r2SCAN0 predicts that Cu3TaAs2I2 in Cmm2, No. 35 (under an applied pressure of 3 GPa) has a calculated Eg of 1.69 eV.
DFT-r2SCAN gives BaCuVF7 in C2, No. 5 a total magnetic moment per atom of 0.00 μB/atom.
DFT-r2SCAN gives In2GaAlP4 in P-4m2, No. 115 a volume per atom of 22.9 Å3/atom.
DFT-r2SCAN gives a 2D sheet of TiSSe a CBM effective mass of 1.61 m_e.
DFT-r2SCAN predicts that MoWCrN3 in P3m1, No. 156 (remark: doubtful: the cells may be in different spin or electronic states, so their differences needn't come from the stated change) has a volume per atom of 9.6 Å3/atom.
DFT-PBE gives ZrWC in P3m1, No. 156 a unit-cell parameter a of 3.144 Å, a lattice constant c of 5.081 Å, a D_calc of 10.96 g/cm^3 and an average nearest-neighbor distance of 2.198 Å.
DFT-PBEsol gives Ru2Co in P-3m1, No. 164 a total magnetic moment per atom of 0.42 μB/atom.
PBE+D3(BJ) predicts that cubic CsPbF3 in Pm-3m (-0.75% biaxial strain in the (001) plane) has a volume per atom of 22.7 Å3/atom. In experiments on unstrained CsPbF3 (Pm-3m), the volume is 21.77 Å³/atom (diffraction).
DFT-PBE gives SnSiO4 in Cmmm, No. 65 (biaxially strained by +2.4% in the (010) plane) a softest optical mode frequency at q = 0 (negative if unstable) of 170.1 cm^-1.
DFT-PBEsol predicts that Al2CS in R3m, No. 160 has a volume per atom of 15.4 Å3/atom.
DFT-PBEsol gives TaNbO4 in P-421m (+0.75% shear strain between [001] and [100]) a density of states within about 0.4 eV of the Fermi energy of 0.457 states/eV per atom.
DFT-PBE gives Fe2RhNi in P4/mmm, No. 123 ([001] axis strained uniaxially by +0.75%) a total magnetic moment per atom of 1.89 μB/atom.
RPBE predicts that Be2NiAgAl2 in Pm, No. 6 (under an applied pressure of 12 GPa) has a calculated Eg of 0.00 eV.
WC gives BaC2 in C2/c a heat of formation of 0.12 eV per atom. In the lab, BaC2 (I4/mmm) shows a formation enthalpy of -17.7 kcal/mol (298 K).
PBE+D3(BJ) gives LiAgSe in P4/nmm, No. 129 (biaxially strained by -2% in the (001) plane) a calculated direct band gap of 1.034 eV.
PET-OMAD-S (machine-learned potential) gives Zn4SSe2Te in C2/m, No. 12 a shear modulus (VRH average) of 33.95 GPa, an aggregate Young's modulus Y (VRH) of 87.31 GPa, a VRH Poisson's ratio of 0.286, a polycrystalline P-wave velocity of 4.226 km s⁻¹, a vt (polycrystal) of 2.314 km s⁻¹ and a Debye temperature from elastic constants of 288.1 K.
DFT-PBEsol predicts that InGa2AlP4 in Cm, No. 8 has a calculated Eg of 1.08 eV.
SCAN predicts that GaBNP in P3m1 (at 2 GPa) has a density of states within about 0.2 eV of the Fermi energy of 0.152 states/eV per atom and an average Fermi velocity of 12.11 10⁵ m/s.
DFT-PBEsol gives FeNiB in Ima2 (+1.2% uniaxial strain along [010]) a total magnetic moment per atom of 0.69 μB/atom.
DFT-PBEsol gives Fe3Co3Mg2C2 in P4mm (+1% uniaxial strain along [110], other dimensions held) a density of states within about 0.2 eV of the Fermi energy of 0.733 states/eV per atom, a spin polarisation near the Fermi level of -69.32 %, a maximum local spin moment of 1.444 μ_B, a strain energy of 1.213 meV atom⁻¹ and an applied uniaxial stress (σ > 0 for tension) of 3.477 GPa.
DFT-r2SCAN predicts that TiV2W3N6 in Imm2, No. 44 ([001] axis strained uniaxially by +1.5%) has a unit-cell parameter a of 5.501 Å, a cell length b of 8.471 Å, a lattice constant c of 4.970 Å, a D_calc of 11.26 g/cm^3, an average nearest-neighbor distance of 2.128 Å and a minimum distance from W to its nearest neighbors of 2.122 Å.
DFT-PBEsol predicts that CuPt7 in Fm-3m, No. 225 has a heat of formation of -0.08 eV per atom.
DFT-r2SCAN predicts that KSr2V3O10 in P4/mmm, No. 123 has a total magnetic moment per atom of 0.00 μB/atom.
PW91 gives ZrTi3N4 in Cmmm a calculated Eg of 0.00 eV.